First-principles data

According to SevenNet-l3i5 (machine-learned potential), rhombohedral PbHgO2 (R-3m) (remark: without LO-TO splitting) has an ω_max(Γ) of 589 cm^-1. At the GGA-PBEsol level, hexagonal Li2Sn (P63/mmc) (remark: without LO-TO splitting) shows an ω_max(Γ) of 362 cm^-1. According to LDA, hexagonal SrAgP (P63/mmc) (remark: without LO-TO splitting) has an ω_max(Γ) of 262 cm^-1. According to GGA-PBEsol, tetragonal Ta2Si (I4/mcm) (remark: without LO-TO splitting) has an ω_max(Γ) of 438 cm^-1. At the GGA-PBE level, tetragonal MoTaW2 (P4/mmm) (remark: without LO-TO splitting) shows an ω_max(Γ) of 226 cm^-1. At the GGA-PBEsol level, tetragonal ZrWN (P4/nmm) (remark: without LO-TO splitting) shows an ω_max(Γ) of 454 cm^-1. At the GGA-PBEsol level, full-Heusler NbFe2Al (Fm-3m) (remark: without LO-TO splitting) shows an ω_max(Γ) of 346 cm^-1. At the PET-OMat-S (machine-learned potential) level, TiHfCN (P4/mmm) (remark: without LO-TO splitting) shows an ω_max(Γ) of 638 cm^-1. At the PET-OMAD-S (machine-learned potential) level, cubic NbO (Pm-3m) (at 3 GPa) (remark: without LO-TO splitting) shows an ω_max(Γ) of 498 cm^-1. At the GGA-PBEsol level, cubic K3Bi (Fm-3m) (remark: without LO-TO splitting) shows an ω_max(Γ) of 112 cm^-1. According to GGA-PBEsol, B2 YAu (remark: without LO-TO splitting) has an ω_max(Γ) of 105 cm^-1. At the PET-OMAD-S (machine-learned potential) level, PtS (P42/mmc) (at 5 GPa) (remark: without LO-TO splitting) shows an ω_max(Γ) of 485 cm^-1. At the PET-OMat-S (machine-learned potential) level, rhombohedral PtGeO2 (R-3m) (remark: without LO-TO splitting) shows an ω_max(Γ) of 478 cm^-1. At the PET-MAD-S 1.6+D3(BJ) (machine-learned potential) level, tetragonal ordered Sc0.5Al0.5N (P-4m2) (remark: without LO-TO splitting) shows an ω_max(Γ) of 688 cm^-1. At the r²SCAN level, AlB2-type ZrB2 (P6/mmm) (remark: without LO-TO splitting) shows an ω_max(Γ) of 776 cm^-1. According to GGA-PBEsol, fluorite-type CoSi2 (at 10 GPa) (remark: without LO-TO splitting) has an ω_max(Γ) of 374 cm^-1. At the GGA-PBEsol level, α-Ge (at 6 GPa) (remark: without LO-TO splitting) shows an ω_max(Γ) of 312 cm^-1. Measurements on Ge (Fd-3m) at ambient pressure find a highest zone-centre phonon of 301 cm⁻¹ (Raman spectroscopy). According to r²SCAN, rock-salt TaC (Fm-3m) (at 12 GPa) (remark: without LO-TO splitting) has an ω_max(Γ) of 576 cm^-1. At the PBEsol+D3 level, rutile SnO2 (biaxial ε∥ = -1%, (001) plane) (remark: without LO-TO splitting) shows an ω_max(Γ) of 752 cm^-1. As measured, unstrained SnO2 (rutile, P42/mnm) has a highest zone-centre phonon of 776 cm⁻¹ (B2g Raman). At the PET-OMAD-S (machine-learned potential) level, chalcopyrite AgGaTe2 (remark: without LO-TO splitting) shows an ω_max(Γ) of 199 cm^-1. According to GGA-PBEsol, half-Heusler HfNiSn (F-43m) (remark: without LO-TO splitting) has an ω_max(Γ) of 230 cm^-1. At the PET-OMAD-S (machine-learned potential) level, half-Heusler TiPtSn (F-43m) (remark: without LO-TO splitting) shows an ω_max(Γ) of 214 cm^-1. According to PET-OMAD-S (machine-learned potential), InAl3As4 (R3m) (remark: without LO-TO splitting) has an ω_max(Γ) of 367 cm^-1. At the PET-OMAD-S (machine-learned potential) level, Cu3Au-type TiIr3 (remark: without LO-TO splitting) shows an ω_max(Γ) of 208 cm^-1.